{"compound": "GeO8Sn3", "space_group": "Immm, no. 71", "system": "neutral O-site vacancy (site 2 of 3), 24-atom supercell, elemental reference states", "method": "PBE+D3", "remark": "doubtful: it includes the strain energy of another functional's geometry", "energy of formation [eV]": 3.42}
{"compound": "FeMnPd6", "space_group": "Fm-3m, no. 225", "system": "neutral Fe-site vacancy, 32-atom supercell, elemental reference states", "method": "PET-OMat-S (machine-learned potential)", "energy of formation [eV]": 1.53}
{"compound": "GaInSSe", "system": "2D form", "method": "HSEsol", "remark": "doubtful", "electron affinity (EA) [eV]": 3.71}
{"compound": "TiNbSi4", "space_group": "F222", "method": "LDA", "D(E) averaged from about 0.2 eV below to about 0.2 eV above EF [states/eV per atom]": 0.265}
{"compound": "SnSiC2", "space_group": "P63mc", "system": "(11-20) surface, 6.7 Å film", "method": "PBE", "average nearest-neighbor distance [Å]": 1.907, "separation of the film's two opposite outermost atomic planes [Å]": 5.568, "minimum nearest-neighbour distance [Å]": 1.809}
{"compound": "AlBN2", "space_group": "Cm", "method": "PBEsol", "unit cell dimension a [Å]": 5.648, "b-axis length [Å]": 2.714, "c [Å]": 4.829, "calculated density [g cm⁻³]": 3.039, "average nearest-neighbor distance [Å]": 1.587, "average distance from Al to its 4 nearest neighbors [Å]": 1.862}
{"compound": "CdSeSnTe(11-20) surface", "space_group": "R3m, no. 160", "system": "8.5-Å-thick slab", "method": "PBEsol", "electron affinity (EA) [eV]": 3.91}
{"compound": "GePt2Si", "space_group": "P2_1/m, no. 11", "method": "PBE", "volume per atom [Å³/atom]": 16.2}
{"compound": "BLaO3", "system": "(010) slab, thickness of about 8 Å, with substitution of the outermost O by Se", "method": "WC", "valence band maximum below the vacuum level [eV]": 4.96}
{"compound": "CsAuSe", "space_group": "Cmcm", "system": "neutral Cu interstitial, 24-atom cell", "method": "TPSS", "computed maximum bandgap in the neighbourhood of the Fermi energy [eV]": 1.674, "computed electronic gap between occupied and empty levels [eV]": 0.000}
{"compound": "2H-AgCoO2(11-20) surface", "space_group": "P6_3/mmc, no. 194", "system": "7.2-Å-thick slab", "method": "PBE", "average nearest-neighbor distance [Å]": 1.931, "separation of the film's two opposite outermost atomic planes [Å]": 5.750, "minimum nearest-neighbour distance [Å]": 1.839}
{"compound": "ZrRu2", "space_group": "P63/mmc", "system": "neutral Ru vacancy (site 2 of 2), 36-atom cell", "method": "revPBE", "D(E) averaged from about 0.4 eV below to about 0.4 eV above EF [states/eV per atom]": 1.014}
{"compound": "CSi", "space_group": "Pmma, no. 51", "system": "Si-site P (next to 4 C), sublattice concentration 1/16", "method": "PET-OMat-S (machine-learned potential)", "substitutional energy [eV]": 1.52}
{"compound": "Ca2MnO8Ti2(110) surface", "space_group": "C2/m, no. 12", "system": "15.6-Å-thick slab", "method": "B3LYP", "largest on-site spin moment [Bohr magnetons]": 2.557}
{"compound": "rutile O2V", "method": "AM05", "magnetic moment per atom [μ_B/atom]": 0.33}
{"compound": "CuAu-type InMg(110) surface", "system": "11.6-Å-thick slab", "method": "PBE", "work function φ [eV]": 3.93}
{"compound": "SiGe3O8", "space_group": "C2", "system": "neutral O vacancy (site 3 of 4), 24-atom cell, from the pure elements", "method": "PBEsol", "energy of formation [eV]": 3.12}
{"compound": "In(001) surface", "space_group": "I-43d, no. 220", "system": "7.3-Å-thick slab", "method": "r2SCAN", "average nearest-neighbor distance [Å]": 3.132, "separation of the film's two opposite outermost atomic planes [Å]": 5.603, "minimum nearest-neighbour distance [Å]": 2.984}
{"compound": "CrMoN2", "space_group": "P3m1", "system": "Mn substituting for Cr (site 1 of 2), 12.5% Mn", "method": "LDA", "remark": "doubtful", "unit cell dimension a [Å]": 2.746, "c [Å]": 10.69, "average distance from the dopant site to its 6 nearest neighbors [Å]": 2.024, "change in average atomic volume [%]": -0.037}
{"compound": "MoTe2", "space_group": "P21/m", "system": "sheet, 1 layer", "method": "rev-vdW-DF2", "work function φ [eV]": 4.69, "observed": "MoTe2 (1T' (monoclinic), P21/m): work function = 4.5 eV (film, UPS)"}
{"compound": "Bi2Sb2SeTe5", "space_group": "C2/m, no. 12", "system": "2D form, 1 ML", "method": "PBE+D3(BJ)", "average nearest-neighbor distance [Å]": 3.013, "z_max − z_min of the atomic positions [Å]": 7.444, "unit cell dimension a [Å]": 4.251, "b-axis length [Å]": 7.376}
{"compound": "Al3NbTi2(10-10) surface", "space_group": "P-3m1, no. 164", "system": "3.9-Å-thick slab", "method": "PBEsol", "work function φ [eV]": 4.12}
{"compound": "zincblende InP", "space_group": "F-43m, no. 216", "method": "revPBE", "computed direct band gap [eV]": 0.789, "observed": "band gap = 1.34 eV (zincblende, 300 K, direct)"}
{"compound": "MoSi2Ti(010) surface", "space_group": "P2_1/m, no. 11", "system": "6.0-Å-thick slab", "method": "PBEsol", "average nearest-neighbor distance [Å]": 2.434, "separation of the film's two opposite outermost atomic planes [Å]": 4.173, "minimum nearest-neighbour distance [Å]": 2.389}